rhombohedral Al5Rh3O12 (R3) by r2SCAN => mean atomic volume 9.3 Å³ per atom
RhBi (P4/nmm) by optB86b-vdW => mean atomic volume 25.1 Å³ per atom [experiment: RhBi (P63/mmc): volume = 20.55 Å³/atom (diffraction)]
tetragonal TaIr7 (P4/mmm), no spin by r2SCAN => mean atomic volume 14.5 Å³ per atom
hexagonal KAu4In6 (P-6m2) by r2SCAN => mean atomic volume 23.3 Å³ per atom [experiment: volume = 22.70 Å³/atom (293 K, diffraction)]
rhombohedral PrNi3 (R-3m) by r2SCAN => mean atomic volume 15.0 Å³ per atom
rhombohedral AgAsS2 (R-3) by r2SCAN+rVV10 => mean atomic volume 21.2 Å³ per atom [experiment: volume = 21.44 Å³/atom (diffraction)]
Lu6Y6Ni2CuGa3Ge6 (Pm) by r2SCAN => mean atomic volume 22.0 Å³ per atom
cubic Sr2TiGeO6 (Fm-3m) by r2SCAN => mean atomic volume 11.4 Å³ per atom
BaCo2Si2 (Pnma) by r2SCAN => mean atomic volume 20.5 Å³ per atom
orthorhombic LiBaAlAs2 (Fddd) by r2SCAN => mean atomic volume 23.6 Å³ per atom
monoclinic BaAcCu4 (C2/m) by r2SCAN => mean atomic volume 23.5 Å³ per atom
cubic La3Cu3Bi4 (I-43d) by r2SCANh => mean atomic volume 25.6 Å³ per atom
CdMn3Te4 (P-43m) by r2SCAN+rVV10 => mean atomic volume 31.8 Å³ per atom
orthorhombic cobalt(III) oxide (Pbcn) by r2SCAN => mean atomic volume 8.2 Å³ per atom
KNa3Ga4Te8 (P2) by r2SCAN+rVV10 => mean atomic volume 32.3 Å³ per atom
hexagonal NbSCl (P6_3mc) by HSE06+D3 => mean atomic volume 18.2 Å³ per atom
tetragonal BaLa2Ni6B6C3 (I4/mmm) by r2SCAN => mean atomic volume 11.9 Å³ per atom
ThCr2Si2-type SrCo2Si2 by PBEsol => mean atomic volume 15.9 Å³ per atom
Zr (C2221) by r2SCAN => mean atomic volume 23.4 Å³ per atom [experiment: Zr (Im-3m): volume = 23.72 Å³/atom (diffraction)]
trigonal Tl23Ga(P2O7)6 (P31m) by r2SCAN => mean atomic volume 16.7 Å³ per atom
tetragonal LaRh2B2 (I4/mmm) by PBEsol => mean atomic volume 14.9 Å³ per atom
monoclinic SrIrO4 (P2_1/c) by r2SCAN => mean atomic volume 14.7 Å³ per atom
hexagonal Ra2ZrTaO6 (P6_3/mmc) by r2SCAN => mean atomic volume 15.2 Å³ per atom
monoclinic Mg16IrAs7N24 (Pm) by r2SCANh => mean atomic volume 12.0 Å³ per atom